{"formula": "wurtzite lithium bromide", "experiment": "LiBr (Fm-3m): band gap = 7.6 eV", "xc": "PBEsol", "calculated lowest direct bandgap [eV]": 4.822}
{"formula": "(0001)-oriented Nb2W5 surface", "sg": "R-3m, rhombohedral", "case": "19.3 Å film", "xc": "PBEsol", "density of states N(E) averaged over approximately E_F ± 0.2 eV [states/eV per atom]": 0.662}
{"formula": "HfTi3Mo4N4", "sg": "I4mm", "xc": "r2SCAN+D3(BJ)-ATM", "ΔH_f [eV/atom]": -1.2}
{"formula": "(010)-oriented Ba2In surface", "sg": "Pnma, orthorhombic", "case": "8.8 Å film", "xc": "LDA", "calculated band gap E_g [eV]": 0.0}
{"formula": "Sr2PdAg", "sg": "P2_1/m, monoclinic", "xc": "r2SCAN", "minimum nearest-neighbour distance [angstrom]": 2.836}
{"formula": "Ti4Nb4Rh", "sg": "I4/mmm, tetragonal", "xc": "rev-vdW-DF2", "remark": "doubtful: it includes the strain energy of another functional's geometry", "ΔH_f [eV/atom]": -0.2}
{"formula": "La6SiP2S3", "sg": "C2/m, monoclinic", "case": "neutral vacancy on the La sublattice (next to 2 P, 3 S and 1 Si), 36-atom cell, from the pure elements", "xc": "SOGGA", "remark": "doubtful: it includes the strain energy of another functional's geometry", "energy of formation [eV]": 4.6}
{"formula": "Al7P3As3Sb", "sg": "Imm2", "case": "neutral P vacancy (site 2 of 3), 28-atom cell", "xc": "HSE06", "calculated energy gap between occupied and unoccupied states [eV]": 0.000}